Task: estimate the PBE+D3 result for LuF3 (P-3m1) (at 8 GPa).
Answer: mean electronic dielectric constant ε_∞ 2.420, long-wavelength refractive index n_∞ averaged over polarisation directions 1.556 and Δn (n_e − n_o) 0.010
When LuF3 (Pnma) at ambient pressure is measured, the electronic permittivity is 2.529 (along a, 295 K, polarized infrared reflectance) and the refractive index is 1.525 (at 589 nm, only one index listed).

Q: What does DFT (PBEsol) give for KCl?
A: The mean electronic dielectric constant ε_∞ is 2.384, the long-wavelength refractive index n_∞ averaged over polarisation directions is 1.544 and the Δn (n_e − n_o) is 0.000.
Experiment gives it an electronic permittivity of 2.17 (rocksalt, long-wavelength electronic) and a refractive index of 1.49 (at 1064 nm).

Task: estimate the DFT (PBEsol) result for cubic Rb2SnBr6 (at 2 GPa) (remark: doubtful).
Answer: mean electronic dielectric constant ε_∞ 4.125 and long-wavelength refractive index n_∞ averaged over polarisation directions 2.031

Q: What does DFT (PBEsol) give for rock-salt MgS (Fm-3m) (+2.25% biaxial strain in the (111) plane, other dimensions held)?
A: The mean electronic dielectric constant ε_∞ is 5.490, the long-wavelength refractive index n_∞ averaged over polarisation directions is 2.343 and the Δn (n_e − n_o) is -0.009.
When unstrained MgS (B1, Fm-3m) is measured, the refractive index is 2.271 (at 589 nm). When unstrained MgS (rock-salt, Fm-3m) is measured, the electronic permittivity is 5.11.

Task: estimate the DFT (PBEsol) result for MgCdZnTe3 (P3m1) (+1% equibiaxial strain in (0001)) (remark: doubtful).
Answer: mean electronic dielectric constant ε_∞ 8.021 and long-wavelength refractive index n_∞ averaged over polarisation directions 2.832

Q: What does DFT (PBE) give for Ga3Al2As4P (R3m) (remark: doubtful)?
A: The mean electronic dielectric constant ε_∞ is 11.65 and the long-wavelength refractive index n_∞ averaged over polarisation directions is 3.414.

Task: estimate the DFT (PBEsol) result for MgPbO3 (R3c) (remark: doubtful).
Answer: mean electronic dielectric constant ε_∞ 5.959 and long-wavelength refractive index n_∞ averaged over polarisation directions 2.441

Q: What does DFT (PBEsol) give for PbZnSe2 (P6_3mc)?
A: The mean electronic dielectric constant ε_∞ is 8.775, the long-wavelength refractive index n_∞ averaged over polarisation directions is 2.962 and the minimum optical phonon frequency ω_min at the Γ point (imaginary modes negative) is -25.53 cm⁻¹.

Task: estimate the DFT (PBE) result for rhombohedral CsGeCl3 (R3m) (ε_[1-100] = -0.75%, uniaxial) (remark: doubtful).
Answer: mean electronic dielectric constant ε_∞ 3.721 and long-wavelength refractive index n_∞ averaged over polarisation directions 1.929

Q: What does DFT (PBEsol) give for wurtzite AlSb (remark: doubtful)?
A: The mean electronic dielectric constant ε_∞ is 11.73.
Measurements on AlSb (cubic, F-43m) find an electronic permittivity of 10.24.

Q: What does AM05+U give for CdZnS2 (R3m)?
A: The mean electronic dielectric constant ε_∞ is 5.851 and the long-wavelength refractive index n_∞ averaged over polarisation directions is 2.419.

Q: What does r2SCAN meta-GGA give for MgScGaSnN4 (Pm) (+3.6% equibiaxial strain in (100))?
A: The mean electronic dielectric constant ε_∞ is 6.025.